Simulation summary

Si3P4 (#159) by PBEsol -> lowest optical phonon at the zone centre (negative if imaginary) 77.51 cm⁻¹
wurtzite boron monoarsenide (#186) by PBEsol -> volume 14 Å³/atom; vs experimental value: BAs (F-43m): volume 13.63 Å³/atom (diffraction)
Ga5C3N (#186) by PBE -> hole mass (harmonic mean over directions) 0.436 m_e
aluminium antimonide by PBE (remark: without LO-TO splitting) -> highest zone-center phonon frequency 304 cm-1; vs experimental value: highest zone-centre phonon 319 cm⁻¹ (infrared reststrahlen reflectivity)
FePd3 (#221), constrained to the FeCo3 lattice by r2SCAN -> calculated band gap 0.0 eV; vs experimental value: unstrained FePd3 (Fm-3m): band gap 0 eV (a metal, no gap)
cubic strontium zirconium trioxide (#221) by WC (remark: doubtful: it includes the strain energy of another functional's geometry) -> energy relative to the Pnma structure 58.00 meV/atom
CaMnC2O6 (#148) by r2SCAN -> volume 11 Å³/atom
Fe4P (#221) by PBE (remark: doubtful) -> elastic constant C11 231.4 GPa, elastic constant C12 25.03 GPa, elastic constant C44 -38.78 GPa
RuSi2 (Fm-3m) by PBE (remark: without LO-TO splitting) -> highest zone-center phonon frequency 250 cm-1
cadmium monoxide, 2D slab, ε_biax = -1.2% in plane by PBE+D3(BJ) (remark: doubtful: so small a gap may close between the k-points) -> calculated band gap 0.1 eV
anatase-type zirconium(IV) oxide, under biaxial strain of +2% in the (001) plane, other dimensions fixed by PBEsol (remark: without LO-TO splitting) -> highest zone-center phonon frequency 558 cm-1; vs experimental value: unstrained ZrO2 (monoclinic, P21/c): highest zone-centre phonon 753 cm⁻¹ (powder, Raman spectroscopy)
Ge2CO6 (#21) by PBEsol+D3 -> formation energy -1.2 eV/atom
Co2Pd2SiGe (#156), -0.75% uniaxial strain parallel to [0001] by PET-OMat-S (machine-learned potential) (remark: doubtful: it relaxed to a cell whose proportions differ from the given one's by over 8%) -> volume 14 Å³/atom
CdMn2O3 (#12), opposite spins on successive (010) layers by LDA -> largest spin moment on one atom 4.705 μB
MoSe2, sheet, +2% biaxial strain in its plane by PBEsol -> ionization energy 5.5 eV
Rb3NaMg4F12 (Im-3m), +0.75% biaxial strain in the (111) plane by PBE -> calculated smallest direct gap 6.595 eV
Co8Si3Ge (#6), under biaxial strain of +1.5% in the (001) plane, other dimensions fixed by PBE -> net magnetic moment 0.3 μB/atom
Ba2SrTi3O9 (#25), +1% strain along [100], no Poisson relaxation by r2SCAN -> mean distance to the nearest neighbour 2.094 Å, shortest distance from Ba to its first shell of neighbours 2.795 Å, longest distance from Ba to its first shell of neighbours 2.897 Å
BaCa2S3 (#164) by WC -> mean electron effective mass 0.42 m_e
CdInAlO4 (#160) by MACE-MPA-0+D3(BJ) (machine-learned potential) -> volume 12 Å³/atom
silicon(IV) oxide (#9), -4.5% strain along [100], no Poisson relaxation by r2SCAN -> mean electron effective mass 0.55 m_e; vs experimental value: SiO2 (amorphous): electron mass 0.5 m_e (film, tunnelling effective mass, thermally grown thin oxide, Fowler-Nordheim tunnelling)
monoclinic aluminum orthoniobate (#12) by revPBE -> volume 12 Å³/atom
WMoO4, sheet by PBEsol -> calculated band gap 1.2 eV
BaSrZr2O6 (#123), under biaxial strain of +3% in the (001) plane, other dimensions fixed by r2SCAN -> energy relative to the unstrained cell 29.70 meV/atom, mean in-plane stress, positive in tension 10.40 GPa
L10 NiFe (#123), +1% uniaxial strain parallel to [100] by LDA -> net magnetic moment 1.5 μB/atom; vs experimental value: unstrained NiFe (alloy, Fm-3m): saturation moment per atom 1.64 μB (magnetic induction)
PtNiGe2 (#31), -0.5% biaxial strain parallel to (001) by r²SCAN+rVV10 -> density of states within about 0.2 eV of the Fermi level 0.329 states/eV per atom
InGaAlP3 (#156), +1.5% biaxial strain parallel to (11-20) by PBEsol -> volume 22 Å³/atom
ScInN2 (#74) by SevenNet-l3i5+D3(BJ) (machine-learned potential) -> formation energy -1.0 eV/atom
PVSe4 (P-6m2) by PET-OMat-S (machine-learned potential) (remark: doubtful: it includes the strain energy of another functional's geometry) -> formation energy -0.2 eV/atom
CoCuC2 (#38) by PBE (remark: doubtful) -> density of states within about 0.2 eV of the Fermi level 0.635 states/eV per atom
HfZrSi2O8 (#119), under biaxial strain of +2% in the (110) plane, other dimensions fixed by PBEsol -> mean distance to the nearest neighbour 1.733 Å, shortest distance from O to its first shell of neighbours 1.649 Å, longest distance from O to its first shell of neighbours 1.651 Å
LiZnPS4 (I-4), -3% biaxial strain in the (001) plane by LDA -> volume 19 Å³/atom; vs experimental value: unstrained LiZnPS4 (I-4): volume 20.96 Å³/atom (diffraction)